First-principles data

Crystal  Space group  System  Method  Remark  Result  experimental value
cubic barium stannate  Pm-3m  -  GW (G0W0 from PBE)  -  calculated band gap 2.19 eV  band gap = 3.1 eV (perovskite)
TaSSe  P3m1  cell parameters taken from HfSSe  PBE+D3(BJ)  -  lowest optical phonon at the zone centre (negative if imaginary) 102.1 cm⁻¹  -
Mn2SiWO7  Cm  -  DFT-PBEsol  doubtful  mean electron mass 2.91 electron masses  -
Mg4SnO5  R-3m  cell parameters taken from Mg4ZnO5  DFT-PBE  -  mean electron mass 0.62 electron masses  -
KGaSiO4  P6_3  -  DFT-r2SCAN  -  hole mass (harmonic mean over directions) 2.561 m_e  -
2H-molybdenum ditelluride  -  -  rev-vdW-DF2  -  volume 25.4 Å³ per atom  volume = 24.96 Å³/atom (diffraction)
Ba4Zr3SnO12  P4/mmm  biaxially strained by +1% in the (001) plane  vdW-DF-cx  -  mean electron mass 0.58 electron masses  -
VTaCSi  R3m  uniaxial ε_[0001] = +2%, ε⊥ = 0  DFT-PBE  -  density of states within about 0.2 eV of the Fermi level 0.911 states/eV per atom; mean Fermi velocity 3.405 10⁵ m/s; energy relative to the unstrained cell 4.203 meV/atom; uniaxial stress, positive in tension 5.356 GPa  -
Cr7MoN8  Cm  +1.5% biaxial strain in the (001) plane  PW91  doubtful  calculated band gap 0.00 eV  -
Lu2ZrN2S2  P-6m2  -  SevenNet-l3i5 (machine-learned potential)  -  volume 18.2 Å³ per atom  -
ordered Hg0.5Zn0.5Se  P3m1  -  DFT-r2SCAN  -  volume 26.0 Å³ per atom  -
TaSi  Fm-3m  -  DFT-r2SCAN  without LO-TO splitting  top optical phonon 359 cm⁻¹  -